Simulation summary

We ran MS-PBEl on ordered GaP₀.₂As₀.₈ (R-3m, no. 166) (remark: doubtful) and found that its D(E) averaged from about 0.2 eV below to about 0.2 eV above EF is 0.524 states/eV per atom. We ran DFT (r2SCAN) on AlRhH₆ (R-3m, no. 166) and found that its formation energy per atom is 0.26 eV/atom. We ran PET-OMat-S (machine-learned potential) on La₂ScAlSe₆ (Fm-3m, no. 225) and found that its minimum optical phonon frequency ω_min at the Γ point (imaginary modes negative) is -110.1 cm-1. When Li₃BrI₂ (Imm2, no. 44) is calculated with DFT (r2SCAN), the average volume per atom is 29.8 A^3/atom. We ran DFT (PBEsol) on U₂Co₃Si (P6₃/mmc, no. 194) (biaxial ε∥ = +3.6%, (0001) plane) and found that its ε⊥ (normal to the (0001) plane) is -2.570 %. We ran mBEEF on HfZr₂NbO₈ (I4/mmm, no. 139) and found that its calculated energy gap is 0.00 eV. When CsRbNiH₄ (I-4m2, no. 119) (using the CsRbPdH₄ cell parameters) is calculated with B1WC, the calculated direct gap Eg,dir is 2.761 eV. We ran DFT (LDA) on Ba₃SnHf₂O₉ (P4/mmm, no. 123) (under 1.5 GPa) and found that its electron effective mass is 0.43 m_0. When Hf₄Ir (Ibam, no. 72) is calculated with DFT (PBEsol), the D(E) averaged from about 0.2 eV below to about 0.2 eV above EF is 1.165 states/eV per atom. We ran r²SCAN+D3(BJ) on YBr3 (R-3) and found that its directionally averaged hole effective mass (harmonic mean) is 1.155 m_0, its G_VRH is 6.23 GPa, its Young's modulus E in the Hill approximation is 15.86 GPa, its elastic stiffness constant C11 is 26.97 GPa and its elastic stiffness constant C12 is 12.61 GPa. When simple cubic Si (biaxial ε∥ = +0.75%, (001) plane) is calculated with optB88-vdW (remark: doubtful: the k-mesh, or the interpolation on it, may be too coarse), the average volume per atom is 17.4 A^3/atom. In the lab, unstrained Si (Fd-3m) shows a volume of 20.02 Å³/atom (diffraction). When ordered ZrSe₁.₆Te₀.₄ (P3m1, no. 156) is calculated with r²SCAN+rVV10, the a is 3.827 angstrom, the c-axis lattice parameter is 31.64 angstrom, the theoretical density is 5.558 g/cm³, the average nearest-neighbor distance is 2.721 angstrom, the smallest first-neighbour distance of selenium is 2.671 angstrom and the maximum first-shell Se–neighbour separation r_max is 2.703 angstrom. When ordered NbSSe₀.₅Te₀.₅ (Pm, no. 6) (using the Ti₂S₂SeTe cell parameters) is calculated with hybrid DFT (HSE06), the calculated energy gap is 0.00 eV. We ran DFT (PBEsol) on TlAgCdS2 (P2/c) and found that its electron effective mass is 0.39 m_0. We ran DFT (r2SCAN) on UAu2Sn (R-3m) (+1.5% uniaxial strain along [1-100]) and found that its magnetic moment per atom is 0.00 μB per atom. We ran WC on ReO3 (P6/mmm) (on the lattice of WO3) and found that its D(E) averaged from about 0.2 eV below to about 0.2 eV above EF is 0.206 states/eV per atom and its average Fermi velocity is 7.180 10⁵ m/s. We ran MGGAC on C₁₅H₂₆O₃S (P1, no. 1) (under 0.5 GPa) and found that its calculated energy gap is 4.97 eV. We ran DFT (r2SCAN) on Ag₃TeSe₄ (Pm-3m, no. 221) (C2/m chemical order, 50% hetero-pairs) and found that its D(E) averaged from about 0.4 eV below to about 0.4 eV above EF is 0.441 states/eV per atom and its ΔE relative to the C2/m ordered structure (42% unlike pairs) is -10.68 meV/atom. When In2Zr2Se3S3 (Pm) is calculated with DFT (LDA), the D(E) averaged from about 0.2 eV below to about 0.2 eV above EF is 0.561 states/eV per atom. We ran DFT (r2SCAN) on ordered IrAsTe₀.₂₅S₀.₇₅ (R3, no. 146) and found that its directionally averaged hole effective mass (harmonic mean) is 0.583 m_0 and its median energy of optical transitions is 4.161 eV. We ran HSE06+D3 on C₁₈Br₂F₁₀N₂S₂ (P2₁/c, no. 14) (under 2 GPa) and found that its a is 9.660 angstrom, its lattice constant b is 15.15 angstrom, its c-axis lattice parameter is 6.099 angstrom, its theoretical density is 2.489 g/cm³, its average nearest-neighbor distance is 1.386 angstrom and its smallest first-neighbour distance of fluorine is 1.325 angstrom. We ran DFT (PBEsol) on MnNi₇ (R-3m, no. 166) and found that its magnetic moment per atom is 0.36 μB per atom. We ran OFR2 on Ti₂Nb₂C₃ (R-3m, no. 166) and found that its D(E) averaged from about 0.2 eV below to about 0.2 eV above EF is 0.470 states/eV per atom. When Zr₂GaB (R-3m, no. 166) (biaxial ε∥ = +1%, (11-20) plane) is calculated with r²SCAN+SOC, the D(E) averaged from about 0.2 eV below to about 0.2 eV above EF is 0.453 states/eV per atom, the average Fermi velocity is 4.776 10⁵ m/s, the ΔE vs. the undeformed cell is 2.404 meV/atom and the avg. in-plane stress (+ = tension) is 2.083 GPa.